monoclinic Cu$_{2}$O$_{3}$Pb (space group C2/c, No. 15)
functional: a test of r2SCAN's magnetic order (no splitting calculated)
average altermagnetic splitting ⟨ΔE⟩ from HSE06: 0.000 eV

cubic CaF$_{6}$V (space group Fm$\bar{3}$m, No. 225), element: K
functional: r2SCAN+U
V$_{avg}$ for K intercalation: 3.79 V

trigonal strontium phosphide (space group P$\bar{3}$m1, No. 164)
functional: LAK
magnetic moment per atom: 0.00 μ_B/atom

tetragonal RbTe$_{2}$V$_{2}$ (space group P4/mmm, No. 123)
functional: r2SCAN+rVV10
maximum local magnetic moment: 2.21 μ_B
saturation magnetic polarisation J$_{s}$: 0.00 T
absolute value of the spin polarization at E$_{F}$: 0.0 %

orthorhombic AuI$_{2}$K$_{5}$O$_{2}$ (space group Pbam, No. 55)
functional: r2SCAN+rVV10
mass density: 4.15 g/cm³
energy above the convex hull of competing phases: -54 meV atom⁻¹
atomisation energy per atom: 3.12 eV atom⁻¹

Nb2B3 (space group Cmcm)
functional: PBE
formation energy from the elements: -0.78 eV atom⁻¹

BiCdS2Cl (space group Pnma)
functional: PBE
atomic volume: 24.9 Å³ per atom
measured: volume 23.76 Å³/atom (293 K, diffraction)

cubic Al$_{2}$IrNa (space group Fm$\bar{3}$m, No. 225)
functional: r2SCAN
mass density: 7.43 g/cm³
atomisation energy per atom: 4.21 eV atom⁻¹
total DOS at the Fermi energy: 0.426 per eV per atom

γ-cesium lead bromide
functional: r2SCAN
calculated bandgap energy: 2.41 eV

tetragonal strontium sulfate (space group I4$_{1}$/amd, No. 141)
functional: PBE
mass density: 3.48 g/cm³
energy above the convex hull of competing phases: 40 meV atom⁻¹
atomisation energy per atom: 5.04 eV atom⁻¹
measured: SrSO4 (celestite, Pnma): density 3.97 g/cm³ (given as specific gravity)

orthorhombic Al$_{2}$LiO$_{6}$Sb (space group Pmn2$_{1}$, No. 31)
functional: r2SCAN
magnetic moment per atom: 0.00 μ_B/atom

orthorhombic Pr$_{3}$Zn$_{11}$ (space group Immm, No. 71)
functional: PBE
remark: 4f levels left out
calculated bandgap energy: 0.00 eV

cubic Ga$_{4}$Nb$_{4}$Ni$_{5}$ (space group P$\bar{4}$3m, No. 215)
functional: PBE
magnetic moment per atom: 0.00 μ_B/atom

hexagonal CaNb$_{3}$O$_{6}$ (space group P$\bar{6}$2m, No. 189)
functional: r2SCAN
atomic volume: 13.3 Å³ per atom

orthorhombic C$_{2}$FeN$_{4}$Na (space group Pnnm, No. 58)
functional: r2SCAN
largest altermagnetic splitting between spin-up and spin-down bands: 0.45 eV
average altermagnetic spin splitting: 0.076 eV
E(lowest non-altermagnetic order) − E(lowest altermagnetic order): 38.8 meV per magnetic atom

trigonal GeO$_{6}$PdTe (space group P312, No. 149)
functional: r2SCAN
mass density: 6.50 g/cm³
energy above the convex hull of competing phases: 30 meV atom⁻¹
atomisation energy per atom: 4.15 eV atom⁻¹